NaBa2TaO5 (Immm) | r2SCAN | calculated lowest direct bandgap: 3.518 eV
Cs3F2Br (P-3m1), under biaxial strain of -4.5% in the (10-10) plane, other dimensions fixed | LDA | calculated lowest direct bandgap: 4.106 eV
CsAg2Cl3 (Immm) | r²SCAN+D3(BJ)-ATM+SOC | calculated lowest direct bandgap: 2.639 eV
AlN (F-43m), +3% (001) biaxial strain | HSE06 | calculated lowest direct bandgap: 5.144 eV [measured: AlN (F-43m): smallest direct gap 5.93 eV (film, spectroscopic ellipsometry)]
LiCu3TiTe4 (P-43m) | WC | calculated lowest direct bandgap: 1.361 eV
Mg2HgZn2Se5 (R3m) | r2SCAN | calculated lowest direct bandgap: 1.030 eV
In2Al5As4P3 (R3m), under biaxial strain of +1% in the (0001) plane, other dimensions fixed | PBEsol | calculated lowest direct bandgap: 1.029 eV
BaCdOSe (P63mc), under biaxial strain of +1.5% in the (0001) plane, other dimensions fixed | r2SCAN | calculated lowest direct bandgap: 2.019 eV